Compound	Symmetry	System	Theory	Remark	Result	expt.
TiC	-	(001) thin film, about 9 Å thick, with Zr for the outermost Ti	PBE	-	mean nearest-neighbor separation 2.153 Å; z_max − z_min of the atomic positions 6.813 Å; nearest-neighbour distance from a substitution site to the rest of the slab 2.167 Å	-
TiAl2	I41/amd	hafnium incorporated on the titanium sublattice, 1 in 8	PBEsol	-	energy of substitution 0.1 eV	-
BaCu (10-10) surface	P63/mmc	11.6 Å film	PBE+D3(BJ)	-	vacuum work function 2.6 eV	BaCu (P63/mmc): work function 2.5 eV
Zn3In2Te6	P3m1	mercury incorporated on the indium sublattice (4-fold site), 1 in 6	rVV10	doubtful: the moment doesn't fit the electron count, so bands are partly filled on this k-mesh	calculated HOMO-LUMO gap 0.000 eV	-
Si3C2Ge	I-4m2	(100) surface, 4.9 Å film	PBEsol	-	D(E) averaged from about 0.2 eV below to about 0.2 eV above E_F 0.293 states/eV per atom	-
Cu2O	Pn-3m	(111) surface, 9.7 Å film	PBE+U	-	surface formation energy 0.8 J/m²	-
corundum-type In2O3 (0001) surface	-	4.9 Å film	r²SCAN	-	mean nearest-neighbor separation 2.031 Å; distance between the top and bottom atomic planes of the slab 3.179 Å; minimum interatomic distance 1.998 Å	-
2H-GaSb (10-10) surface	-	11.2 Å film	PBE+D3(BJ)	-	valence band maximum below the vacuum level 4.3 eV	GaSb (F-43m): ionisation energy 4.76 eV
HfGeO4	C2/m	-	MACE-MPA-0 (machine-learned potential)	-	E_form -2.7 eV atom⁻¹	-
In2GaSeS3	P3m1	free-standing 2D crystal, 1 layer	r2SCAN+rVV10	doubtful	vacuum work function 3.8 eV	-
HfSi4C5	I-4	-	r2SCANh	-	calculated lowest direct bandgap 2.802 eV	-
La2H5	I41/amd	neutral hydrogen-site vacancy (14-fold site), 28-atom cell	LDA	doubtful: the average over energy may be far from the value at the Fermi level itself, and can even change the other way	D(E) averaged from about 0.4 eV below to about 0.4 eV above E_F 0.191 states/eV per atom	-
TiSn3Se8	P-3m1	neutral selenium-site vacancy (site 1 of 4), 36-atom cell, from the pure elements	LDA	doubtful: it includes the strain energy of another functional's geometry	formation enthalpy 1.3 eV	-
WC-type VN (11-20) surface	-	5.4 Å film	PBEsol	-	vacuum work function 4.1 eV	VN (Fm-3m): work function 3.56 eV
Co (110) surface	Fm-3m	7.4 Å film	LDA	-	magnetic moment per atom 1.7 Bohr magnetons per atom	-
Rb2Bi2Al2O7	P-3m1	-	PBE	-	mean atomic volume 20 Å³/atom	-